Q: What does r2SCAN meta-GGA give for Hg₂BaSi₂Te₇ in #7?
A: The computed direct gap E_g,dir is 0.218 eV.

Task: estimate the HSE06@PBE result for K3TaNb2O9 in P4mm (+1% uniaxial strain along [110]).
Answer: computed direct gap E_g,dir 4.147 eV

Task: estimate the DFT-LDA result for Hf2ZrGeO8 in Cm.
Answer: computed direct gap E_g,dir 3.720 eV

Task: estimate the DFT-LDA result for Al₂Ga₃Sb₅ in #160.
Answer: computed direct gap E_g,dir 0.362 eV
As measured, Al0.4Ga0.6Sb (alloy, F-43m) has a band gap of 1.16 eV (300 K, cast ingot, p-type 8.6e17 to 2.8e18 cm-3, optical).

Task: estimate the HSE06@PBE result for Hf3ZrSe8 in C2/m (remark: doubtful: the gap is so narrow that the bands may be crossed or inverted).
Answer: computed direct gap E_g,dir 0.084 eV

Q: What does WC give for ZrAl₂SrO₆ in #155?
A: The computed direct gap E_g,dir is 3.520 eV.

Task: estimate the DFT (PBEsol) result for Rb2InAlSe4 in I-42m.
Answer: computed direct gap E_g,dir 2.100 eV

Task: estimate the HSE06@PBE result for α-Si₃N₄.
Answer: computed direct gap E_g,dir 6.197 eV
Experimentally, it has an optical gap of 5.6 eV (powder, diffuse reflectance edge).

Q: What does HSE06@PBE give for SnSi₂O₆ in #5 (under an applied pressure of 1.5 GPa)?
A: The computed direct gap E_g,dir is 5.547 eV.

Task: estimate the HSE06@PBE result for BiAlO₄ in #154.
Answer: computed direct gap E_g,dir 2.884 eV

Task: estimate the HSE06@PBE result for BN in #42 (-2.4% isotropic strain within the (010) plane).
Answer: computed direct gap E_g,dir 6.109 eV
Experimentally, BN (hexagonal (h-BN), P63/mmc) has a smallest direct gap of 6.4 eV (film, 300 K, photocurrent spectroscopy).

Q: What does PBE0@PBE give for HfSiC2 in P3m1?
A: The computed direct gap E_g,dir is 2.650 eV.

Task: estimate the HSE06 hybrid DFT result for NaI in Fm-3m.
Answer: computed direct gap E_g,dir 4.708 eV
Experimentally, it has a band gap of 5.86 eV.

Task: estimate the HSE06@PBE result for wurtzite CdTe in P63mc (+1.6% biaxial strain in the (0001) plane).
Answer: computed direct gap E_g,dir 1.459 eV
In experiments on CdTe (P63mc), the band gap is 1.47 eV (film, UV-Vis absorption).

Task: estimate the PBE0 result for AlScSi₂O₇ in #5.
Answer: computed direct gap E_g,dir 7.483 eV

Task: estimate the HSE06@PBE result for CuAu-ordered Ga₂PAs in #115 (-0.8% isotropic strain within the (001) plane).
Answer: computed direct gap E_g,dir 1.637 eV
Experimentally, GaP0.5As0.5 (alloy, F-43m) has a smallest direct gap of 2.04 eV (polycrystal, 1e+17 carriers per cm³, 300 K, electroreflectance).

Task: estimate the GLLB-SC result for Ga₆P₅As in #25 (+1.6% isotropic strain within the (100) plane).
Answer: computed direct gap E_g,dir 1.744 eV

Task: estimate the HSE06 hybrid DFT result for Ga₂MgSiO₆ in #187.
Answer: computed direct gap E_g,dir 2.033 eV

Q: What does HSEsol give for Ge₂Sc₂Te₅ in #164 (+3% axial strain in the [1-100] direction)?
A: The computed direct gap E_g,dir is 0.964 eV.

Q: What does B3LYP give for Sb₄S₃Se₃ in #10?
A: The computed direct gap E_g,dir is 0.908 eV.
Experiment gives Sb4S3Se3 (alloy, Pnma) a band gap of 1.33 eV (nanostructure, optical absorption).

Task: estimate the GW (G0W0 from PBE) result for B2 CsBr (under an applied pressure of 3 GPa).
Answer: computed direct gap E_g,dir 6.782 eV
As measured, CsBr (CsCl type, Pm-3m) at ambient pressure has a band gap of 7.3 eV (mostly low-temperature values).

Q: What does HSE06@PBE give for AlRbO₂ in #227?
A: The computed direct gap E_g,dir is 5.108 eV.

Task: estimate the HSE06@PBE result for ZrHfO₄ in #166.
Answer: computed direct gap E_g,dir 5.541 eV

Task: estimate the TASK result for Pb2ZrSnO6 in P4/mmm (on the lattice of Ba2ZrSnO6).
Answer: computed direct gap E_g,dir 3.732 eV

Q: What does GW (G0W0 from PBE) give for rock-salt SrTe in Fm-3m (+2.4% uniaxial strain along [001], other dimensions held)?
A: The computed direct gap E_g,dir is 3.724 eV.
Experiment gives unstrained SrTe (Fm-3m) a smallest direct gap of 3.6 eV (optical spectroscopy).

Q: What does DFT-LDA give for AlB3P4 in Imm2 (remark: doubtful: the gap is so narrow that the bands may be crossed or inverted)?
A: The computed direct gap E_g,dir is 0.634 eV.

Q: What does HSE06+D3(BJ) give for Sn₃Ge₃N₈ in #166?
A: The computed direct gap E_g,dir is 1.757 eV.

Task: estimate the HSE06 hybrid DFT result for InSc₃N₄ in #65 (+2.4% isotropic strain within the (001) plane).
Answer: computed direct gap E_g,dir 1.748 eV

Task: estimate the PBE0@PBE result for fluorite-type HgF₂ (under an applied pressure of 2.5 GPa).
Answer: computed direct gap E_g,dir 3.728 eV

Task: estimate the HSE06@PBE result for Ga₃InN₄ in #6 (+2% axial strain in the [010] direction).
Answer: computed direct gap E_g,dir 1.952 eV
When In0.25Ga0.75N (alloy, wurtzite, P63mc) is measured, the band gap is 2.71 eV (film, spectroscopic ellipsometry).

Task: estimate the HSE06 hybrid DFT result for CdY₂P₂Br₂ in #160 (under biaxial strain of +1.5% in the (0001) plane, other dimensions fixed).
Answer: computed direct gap E_g,dir 1.278 eV

Task: estimate the PBE0@PBE result for vacancy-ordered double perovskite SnCs₂Cl₆ (+2% isotropic strain within the (001) plane).
Answer: computed direct gap E_g,dir 4.719 eV
Experiment gives unstrained SnCs2Cl6 (Fm-3m) an optical gap of 4.53 eV (powder, diffuse reflectance).